- tetragonal In5P3Bi2 in I-4m2, lattice fixed to that of In5P3Sb2: r2SCAN modulus of rigidity (Hill average) 22.74 GPa, Hill-averaged Young's modulus 60.70 GPa, elastic constant C11 101.4 GPa, elastic constant C12 32.72 GPa, elastic constant C13 50.27 GPa, elastic constant C33 81.15 GPa
- Sc2InAl2N5 in R3m, R3m order with 25% unlike pairs: PET-OMat-S (machine-learned potential) energy difference ΔE with respect to the R-3m arrangement having 0% dissimilar-atom pairs -16.98 meV per atom
- rhombohedral LiSr3IrO6 in R-3c: TPSS net magnetization 0.18 μ_B/atom
- hexagonal ordered Si0.5Sn0.5 in P6_3mc: r2SCAN average volume per atom 27.2 Å³ per atom
- monoclinic Al2GeSiO7 in Cm: MACE-MPA-0 (machine-learned potential) (remark: without LO-TO splitting) top zone-centre optical mode 1081 cm-1
- Cd4HgTe5 in Imm2, +1.5% uniaxial strain along [100]: PBEsol strain energy 0.878 meV per atom, applied uniaxial stress (σ > 0 for tension) 0.590 GPa
- tetragonal Fe2ZrSi2 in I4/mmm, biaxial ε∥ = -2.4%, (001) plane: PBE average volume per atom 13.5 Å³ per atom
- monoclinic NbWGeSi3 in Cm, under 8 GPa: LAK average volume per atom 14.1 Å³ per atom
- Na3As-type trisodium phosphide: PBEsol elastic constant C33 61.87 GPa, elastic constant C44 11.25 GPa, Poisson's ratio (Hill) 0.253, longitudinal acoustic velocity (polycrystalline average) 5.080 km s⁻¹, polycrystalline shear wave velocity 2.920 km s⁻¹, elastic-constant Debye temperature TD 339.1 K
- hexagonal Mg17La2 in P6_3/mmc, biaxial ε∥ = -3%, (11-20) plane: PBE average volume per atom 23.7 Å³ per atom; vs lab value: unstrained Mg17La2 (P63/mmc): volume = 25.05 Å³/atom (diffraction)
- L12 Ni3Ga: PBEsol average volume per atom 11.1 Å³ per atom
- orthorhombic ordered PdGa0.5Al1.5 in Fmm2: PBEsol density 6.294 g cm⁻³, mean nearest-neighbor separation 2.606 Å, length of lattice vector a 5.297 Å, b lattice parameter 8.527 Å, unit-cell edge length c 8.492 Å, mean Ga-site bond distance (CN = 15) 3.019 Å